{"formula": "tungsten(VI) oxide (WO3)", "sg": "Pm-3m", "case": "+1.5% biaxial strain in the (110) plane", "xc": "rVV10", "remark": "without LO-TO splitting", "highest zone-center phonon [cm-1]": 578}
{"formula": "hafnium tin oxide (Hf3SnO8)", "sg": "P-43m", "xc": "PBEsol", "remark": "without LO-TO splitting", "highest zone-center phonon [cm-1]": 709}
{"formula": "ordered Hg0.5Zn0.5Te", "sg": "P-4m2", "case": "-0.75% uniaxial strain along [110]", "xc": "PBE+D4", "remark": "without LO-TO splitting", "highest zone-center phonon [cm-1]": 145}
{"formula": "strontium ruthenium arsenide (SrRu2As2)", "sg": "I4/mmm", "xc": "PET-OMAD-S (machine-learned potential)", "remark": "without LO-TO splitting", "highest zone-center phonon [cm-1]": 276}
{"formula": "ordered Cd0.2Mg0.8Se0.2Te0.8", "sg": "R-3m", "xc": "MACE-MPA-0 (machine-learned potential)", "remark": "without LO-TO splitting", "highest zone-center phonon [cm-1]": 256}
{"formula": "KCuH3", "sg": "I4/mcm", "case": "-2.4% uniaxial strain along [110]", "xc": "PBEsol", "remark": "doubtful: the cells may differ in a second way, such as a distortion that only some of them made, so their differences needn't come from the stated change; without LO-TO splitting", "highest zone-center phonon [cm-1]": 1510}
{"formula": "MoS2", "case": "sheet, +1.6% uniaxial strain in its plane, at right angles to a shortest lattice vector", "xc": "REBO (force field)", "remark": "without LO-TO splitting", "highest zone-center phonon [cm-1]": 501}
{"formula": "hexagonal-diamond Ge", "sg": "P63/mmc", "xc": "PET-OMAD-S (machine-learned potential)", "remark": "without LO-TO splitting", "highest zone-center phonon [cm-1]": 285, "observed": "highest zone-centre phonon = 299 cm⁻¹ (4-layer polytype, powder, Raman)"}
{"formula": "ordered Hg0.25Zn0.75S0.875Se0.125", "sg": "P3m1", "xc": "Stillinger-Weber (force field)", "remark": "without LO-TO splitting", "highest zone-center phonon [cm-1]": 458}
{"formula": "Sc-V-Mo compound ScVMo2", "sg": "P2/m", "xc": "PET-MAD-S 1.6 (machine-learned potential)", "remark": "without LO-TO splitting", "highest zone-center phonon [cm-1]": 306}
{"formula": "TaNi6GeSi", "sg": "P-6", "xc": "MACE-MPA-0 (machine-learned potential)", "remark": "without LO-TO splitting", "highest zone-center phonon [cm-1]": 317}
{"formula": "ordered LiCl0.5Br0.5", "sg": "P3m1", "case": "+1% biaxial strain in the (0001) plane", "xc": "revPBE+D3(BJ)", "remark": "without LO-TO splitting", "highest zone-center phonon [cm-1]": 384}
{"formula": "ScSbSeTe2", "case": "two-dimensional crystal, +2% biaxial strain in its plane", "xc": "r²SCAN", "remark": "without LO-TO splitting", "highest zone-center phonon [cm-1]": 239}
{"formula": "arsenic selenide (As2Se3)", "case": "two-dimensional crystal, -1.6% uniaxial strain along a shortest lattice vector", "xc": "PET-MAD-S 1.6 (machine-learned potential)", "remark": "doubtful: it relaxed to a cell whose proportions differ from the given one's by over 8%; without LO-TO splitting", "highest zone-center phonon [cm-1]": 285}
{"formula": "ordered Cd0.5Hg0.5Te", "sg": "P3m1", "case": "+1% biaxial strain in the (0001) plane", "xc": "LDA", "remark": "without LO-TO splitting", "highest zone-center phonon [cm-1]": 148}
{"formula": "rutile stannic oxide", "xc": "PBE", "remark": "without LO-TO splitting", "highest zone-center phonon [cm-1]": 681, "observed": "highest zone-centre phonon = 781 cm⁻¹ (Raman)"}